Calculated properties

Formula	Symmetry	System	observed	Method	Remark	Result
Ni2AuAgSn4	#12	(010) surface, 10.2 Å film	-	LDA	doubtful: it includes the strain energy of another functional's geometry	surface energy per unit area 1.29 J/m²
MgIr3	#139	neutral missing Mg atom, 32-atom cell, Ir-rich	-	r2SCAN	-	energy of formation 1.95 eV
Rb2CaH4	#139	-	a = 4.507, c = 14.863 Å (diffraction)	HSE06	-	unit-cell parameter a 4.497 Å; c-axis length 14.80 Å; calculated density 2.385 g/cc; nearest-neighbor distance averaged over all atoms 2.453 Å; Rb–neighbour distance averaged over the 9 closest atoms 3.132 Å
HoPO4 (holmium phosphate)	#141	(110) surface, 7.3 Å film	-	PBEsol	-	maximum site-projected spin moment 3.874 μ_B
RhPtGe2	#31	-	-	r2SCAN	-	volume per atom 15.7 Å^3/atom
InGa3Al2N6	#5	(100) surface, 4.8 Å film	-	r²SCAN+D3(BJ)	doubtful: it includes the strain energy of another functional's geometry	surface energy per unit area 2.42 J/m²
CaMg6Cu6	#191	neutral missing Mg atom (15-fold site), 39-atom cell, from the pure elements	-	PBEsol	doubtful	energy of formation 1.70 eV
MgLaY	-	(100)-oriented film, about 8 Å thick, with Zn for the outermost Mg	-	r2SCAN	-	density of electronic states g(E) within roughly 0.2 eV on either side of the Fermi level 1.573 states/eV per atom
Nb6RuIn	Pm-3	neutral Ru vacancy, 32-atom cell, from the pure elements	-	r2SCAN	-	energy of formation 4.55 eV
MgY8S4	C2/m	neutral C interstitial, 26-atom cell	-	r2SCAN	-	maximum host-atom displacement Δr_max 0.391 Å
Ta2W	#63	(110) surface, 9.4 Å film	-	HISS	doubtful: it includes the strain energy of another functional's geometry	surface energy per unit area 3.51 J/m²
Sc2S3 (scandium(III) sulfide)	#70	Au at the Sc position (site 1 of 2), 1 in 16	undoped Sc2S3 (Fddd): band gap 2.78 eV	PBEsol	-	calculated widest DOS gap near the Fermi level EF 0.711 eV; calculated HOMO-LUMO energy gap ΔEHL 0.711 eV